PET-OMAD-S+D3(BJ) (machine-learned potential) run on Bi3S3O2 (I4/mmm) finished: volume = 20 Å³ per atom [experiment: volume = 20.31 Å³/atom (diffraction)]
DFT-PBEsol run on monoclinic Cu3BiTe4 (C2/m, #12) finished: volume = 24 Å³ per atom
SevenNet-0 (machine-learned potential) run on monoclinic ordered Si2Se2.5S0.5 (C2/m, #12) finished: volume = 21 Å³ per atom
PET-OMat-S+D3(BJ) (machine-learned potential) run on monoclinic Hf2N2O (C2/m, #12) finished: volume = 12 Å³ per atom
DFT-PBEsol run on tetragonal YMn2Co2 (I4/mmm, #139), ε_biax = -0.5% in the (110) plane (remark: doubtful) finished: volume = 14 Å³ per atom
DFT (LDA) run on C (R-3m), +1% uniaxial strain along [0001] finished: volume = 9 Å³ per atom [experiment: unstrained C (Fd-3m): volume = 5.67 Å³/atom (293 K, diffraction)]
DFT-r2SCAN run on KMnVF6 (P312) finished: volume = 16 Å³ per atom
DFT-PBEsol run on rhombohedral Sc2AsTe (R-3m, #166), +2% [11-20] uniaxial strain finished: volume = 22 Å³ per atom
DFT-r2SCAN run on orthorhombic CoPd5 (Cmmm, #65), at p = 2.5 GPa finished: volume = 14 Å³ per atom
GAM run on monoclinic TiNi5 (C2/m, #12) finished: volume = 12 Å³ per atom
PET-OMat-S+D3(BJ) (machine-learned potential) run on monoclinic BF2 (P2_1/c, #14), at p = 1 GPa finished: volume = 13 Å³ per atom [experiment: BF2 (P21/c) at ambient pressure: volume = 14.07 Å³/atom (diffraction)]
PET-OMAD-S (machine-learned potential) run on Mg3Y4Sn (R-3m) finished: volume = 26 Å³ per atom
DFT-r2SCAN run on Sn3Ge (I-42d) finished: volume = 25 Å³ per atom
DFT (LDA) run on trigonal Sn3HfS3Se5 (P3m1, #156), ε_biax = +2% in the (0001) plane finished: volume = 24 Å³ per atom
DFT-HSE06 run on GdPd2Si2 (I4/mmm), -1.5% uniaxial strain along [001] finished: volume = 17 Å³ per atom
MACE-MPA-0 (machine-learned potential) run on KLiInAs (R3m) finished: volume = 29 Å³ per atom